Calculated properties

With HSE06, we obtain for CdLi2SnTe4 [I-42m, tetragonal] an a of 6.382 Å, a lattice constant c of 12.91 Å, a ρ of 4.772 g/cm^3, an average nearest-neighbor distance of 2.757 Å and a mean Te–neighbor distance (4 nearest neighbors) of 2.775 Å.
Calculations on Cs3P [P6/mmm] with HSE06 (remark: doubtful: it includes the strain energy of another functional's geometry) yield a ΔEf of -0.09 eV/atom.
Calculations on TiRu2Al3 [P4/mmm] with rSCAN yield a V/N of 14.3 Å^3/atom.
Calculations on ordered Mg0.2Cd0.8Se [R3m, rhombohedral] with r²SCAN+D3(BJ)-ATM yield a V/N of 28.0 Å^3/atom.
Calculations on As7BGa6 [R3m, rhombohedral] with r2SCAN yield a ρ of 5.267 g/cm^3, an average nearest-neighbor distance of 2.367 Å, an a of 3.929 Å, a lattice constant c of 67.49 Å and a Ga-site bond length averaged over the 4 nearest neighbours of 2.429 Å.
Calculations on AuSbSn [F-43m, cubic] with HSE06 yield a lowest ω_opt(Γ) (< 0 if imaginary) of 80.07 cm^-1.
With SCAN+rVV10, we obtain for Cl4HgTi2 [C2/m, monoclinic] (P = 2 GPa) a V/N of 22.2 Å^3/atom.
Calculations on CsGeH3 [R3m, rhombohedral] with r2SCAN yield a hole conductivity effective mass (directional harmonic mean) of 0.478 mₑ, a shear modulus (VRH average) of 3.49 GPa, a VRH Young's modulus of 9.48 GPa, a C11 of 15.18 GPa and a C12 of 9.61 GPa.
Calculations on AlCu [Pm-3m, cubic] (biaxial ε∥ = +1.6%, (001) plane) with r2SCAN yield a ρ of 5.848 g/cm^3, an average nearest-neighbor distance of 2.557 Å, a smallest first-neighbour distance of copper of 2.557 Å, a longest Cu–X distance (X = first-shell neighbor) of 2.557 Å and a strain perpendicular to the (001) plane of -3.672 %. Experiment gives unstrained AlCu (η, C2/m) a density of 5.31 g/cm³.
Calculations on LiSc2NbO6 [R3] (+1.5% biaxial strain in the (0001) plane) with PBEsol0+SOC yield a lowest ω_opt(Γ) (< 0 if imaginary) of 160.8 cm^-1.
With rVV10, we obtain for Sb2Te5 [C2/m, monoclinic] a computed bandgap energy of 0.16 eV.
With r2SCAN, we obtain for beta-cobalt aluminide (under +2.4% shear between [110] and [001]) (remark: without LO-TO splitting) an ω_max(Γ) of 366 cm^-1.
Calculations on B20 GeRu [P2_13, cubic] (ε = +2% along [111], all other strain components zero) with GW (G0W0@HSE06) (remark: doubtful) yield a computed direct band gap of 0.600 eV. Experimentally, unstrained GeRu (B20 cubic, P213) has a band gap of 0.15 eV (ceramic, electrical resistivity).
Calculations on Sr3P2 (strontium phosphide) [C2/m, monoclinic] with BLYP (remark: doubtful: it includes the strain energy of another functional's geometry) yield a ΔEf of -1.31 eV/atom. Experimentally, Sr3P2 (phase not stated) has a formation enthalpy of -152 kcal/mol (298 K).
Calculations on Ba2HfO10Si2Zr [P-1, triclinic] with r2SCAN yield a relative permittivity εr (electronic contribution, averaged over directions) of 3.614 and a directionally averaged long-wavelength refractive index of 1.901.
Calculations on Au2Pt3Rh3Zn4 [I4/mmm, tetragonal] with r²SCAN+SOC yield a density of states N(E) averaged over approximately EF ± 0.4 eV of 0.648 states/eV per atom and a ΔE_mix vs. P4/mmm Pt3AuZn2 and P4/mmm Rh3AuZn2 of -14.97 meV per atom.
With HISS+SOC, we obtain for BaGeSi2Zn4 [P4/mmm, tetragonal] a density of states N(E) averaged over approximately EF ± 0.2 eV of 0.108 states/eV per atom.
Calculations on ordered Sn0.5Ge0.4Si0.1 [R3m, rhombohedral] with LDA yield a density of states N(E) averaged over approximately EF ± 0.2 eV of 0.096 states/eV per atom.
Calculations on ordered Zr0.5Ti1.5N [Amm2, orthorhombic] with r²SCAN+D3(BJ) yield a V/N of 13.1 Å^3/atom.
Calculations on CuMo2Pt [Pmm2, orthorhombic] with EAM (force field) (remark: without LO-TO splitting) yield an ω_max(Γ) of 200 cm^-1.
With HSE06, we obtain for Ga6RhSr [P4/mmm, tetragonal] a computed bandgap energy of 0.00 eV.
Calculations on GaTi2Zn [P4/mmm, tetragonal] with HSE06 yield a Debye characteristic temperature from elastic data of 413.8 K.
Calculations on NbPtRh2 [P4/mmm, tetragonal] with PBEsol yield a compression modulus of 285 GPa.
With r2SCAN, we obtain for Ca7MgSeSTe6 [Pm] a ΔEf of -1.79 eV/atom.